Simulation summary

crystal & symmetry & system & functional & remark & volume [Å^3/atom] & lab value \\
\hline
beta-MgAgSb & P4/nmm & - & rMS-RPBEl & - & 22.4 & MgAgSb (I-4c2): volume = 22.27 Å³/atom (diffraction) \\
cubic NbCd3 & Pm-3m & - & DFT-HSE06 & - & 19.6 & volume = 18.72 Å³/atom (diffraction) \\
tetragonal Cs2HgSnSe4 & I-4 & - & DFT (LDA) & - & 33.4 & - \\
rhombohedral MgInAlO4 & R3m & - & r²SCAN+rVV10 & - & 11.1 & - \\
tetragonal BaAl2O4 & I4_1/a & - & DFT-r2SCAN & - & 13.2 & BaAl2O4 (P6322): volume = 14.88 Å³/atom (diffraction) \\
hexagonal MgCuAl & P-62m & - & optB86b-vdW & - & 16.3 & - \\
monoclinic ordered Ta0.5Nb0.5Pd5 & C2/m & - & PET-OMat-S (machine-learned potential) & - & 15.6 & - \\
Ti2CuAg3 & P-6m2 & +1.5% biaxial strain in the (11-20) plane & SevenNet-l3i5 (machine-learned potential) & - & 16.6 & - \\
cubic TiRu3C & Pm-3m & - & SOGGA & - & 12.5 & - \\
CdBiSbF8 & Cm & - & rVV10 & - & 15.6 & - \\
orthorhombic SrNi2Si2N & Fmmm & - & DFT-r2SCAN & - & 14.5 & - \\
tetragonal ordered HgSn0.5Si0.5As2 & I-4 & - & Hartree-Fock+SOC & - & 27.0 & - \\
tetragonal LuOBr & P4/nmm & - & r²SCAN+D3(BJ)-ATM & - & 19.7 & volume = 19.73 Å³/atom (293 K, diffraction) \\
monoclinic La3FeNiAu2 & Cm & - & DFT-PBEsol & not the ground state & 23.3 & - \\
hexagonal TiNb5 & P-6m2 & - & HISS & - & 18.2 & - \\
tetragonal ordered Cs0.5K0.5HI2 & I422 & external pressure of 2 GPa & DFT (LDA) & - & 30.8 & - \\